Computed values

With DFT-r2SCAN, we obtain for K2GaAlTe4 (potassium gallium aluminum telluride) (space group I-4, No. 82) a formation enthalpy of -0.9 eV/atom. With DFT-r2SCAN, we obtain for Hf2Zr3N (hafnium zirconium nitride) (space group R-3m, No. 166) a formation enthalpy of -0.6 eV/atom. With DFT-PBE, we obtain for LaZrBO5 (space group C2/c, No. 15) a theoretical smallest valence-to-conduction band separation at the same k-point of 3.61 eV. Calculations on K2CaH4 (potassium calcium hydride) (space group I4/mmm, No. 139) with DFT-HSE06 yield a theoretical VBM–CBM gap of 4.6 eV. Calculations on LiSc2Al2Si2 (space group C2/m) with DFT-PBE yield a net magnetization of 0.0 μB/atom. Calculations on AgAuF4 (silver gold fluoride) (space group I4/mcm, No. 140) with rev-vdW-DF2 yield a V/N of 15 Å3/atom. Experimentally, it has a volume of 15.12 Å³/atom (diffraction). With r2SCAN+U, we obtain for CaLaFeO4 (space group Aem2) a crystal density of 5.40 g/cm3 and an energy relative to competing phases of 50 meV per atom. Calculations on AgCd2InSe4 (space group I-4) with r2SCAN+rVV10 yield a crystal density of 5.66 g/cm3, an energy relative to competing phases of 5 meV per atom and a cohesion energy of 3.02 eV/atom. With r2SCAN+D4, we obtain for LiAlSi2O6 (space group C222, No. 21) a crystal density of 2.39 g/cm3 and an energy relative to competing phases of 20 meV per atom. Experimentally, LiAlSi2O6 (α-spodumene, C2/c) has a density of 3.2 g/cm³. Calculations on Rb2NaAlP2 (rubidium sodium aluminum phosphide) (space group Ibam, No. 72) with DFT-HSE06 yield a theoretical VBM–CBM gap of 2.2 eV. Calculations on Ta2Fe3P (tantalum iron phosphide) (space group P6_3/mmc, No. 194) with DFT-r2SCAN yield a V/N of 13 Å3/atom. With PBEsol+DMFT at 600 K, paramagnetic, we obtain for Cs3CoBr5 (space group I4/mcm) (double counting: following, kelvin: 600) a paramagnetic DFT+DMFT gap of 3.4 eV, a largest PM-state long-lived site magnetic moment along one axis calculated with DMFT of 2.9 μ_B and a max. local √⟨m_z²⟩ (DMFT) of 2.89 μ_B. Calculations on the Eu-Cu-In compound EuCuIn4 (space group Cmcm, No. 63) with DFT-r2SCAN yield a net magnetization of 0.0 μB/atom. With r2SCANh, we obtain for RaBiO2I (space group Cmcm, No. 63) a formation enthalpy of -2.0 eV/atom. Calculations on K2OsO4 (potassium osmium oxide) (space group P-62m, No. 189) with DFT-r2SCAN yield a largest site-resolved magnetic moment of 0.62 μ_B, a magnetisation μ0M of 0.00 T and an energy advantage of parallel spin alignment over the best alternative arrangement of -184 meV per magnetic atom. With DFT-r2SCAN, we obtain for the Sr-Ca-Cd compound Sr7Ca5Cd4 (space group P4mm, No. 99) a crystal density of 3.23 g/cm3 and a cohesion energy of 1.87 eV/atom. With DFT-r2SCAN, we obtain for KLiGeF6 (space group P312) a net magnetization of 0.0 μB/atom. With DFT-r2SCAN, we obtain for the Ni-Be compound Ni3Be (space group Pm-3m, No. 221) a bulk elastic modulus of 209 GPa. With DFT-r2SCAN, we obtain for NbVF6 (niobium vanadium fluoride) (space group P-1, No. 2) a formation enthalpy of -3.2 eV/atom. Calculations on CePt5Al2 (space group I4/mmm) with DFT-PBEsol yield an energy to promote an f electron to empty band states (Hubbard-I limit) of 1.2 eV. With DFT-r2SCAN, we obtain for YbRhAs (space group P-62m) a formation enthalpy of -1.1 eV/atom. Calculations on hexagonal HgO with r2SCAN+rVV10 yield a V/N of 16 Å3/atom. In the lab, HgO (Imm2) shows a volume of 16.13 Å³/atom (diffraction). Calculations on the Gd-Pt compound GdPt2 (space group Imma, No. 74) with DFT-r2SCAN yield a formation enthalpy of -1.0 eV/atom. Experiment gives GdPt2 (Fd-3m) a formation enthalpy of -299.9 kJ/mol, or -1.036 eV/atom (powder, direct synthesis calorimetry). Calculations on Ba2EuMoO6 (barium europium molybdenum oxide) (space group Fm-3m, No. 225) with DFT-r2SCAN yield a net magnetization of 0.7 μB/atom.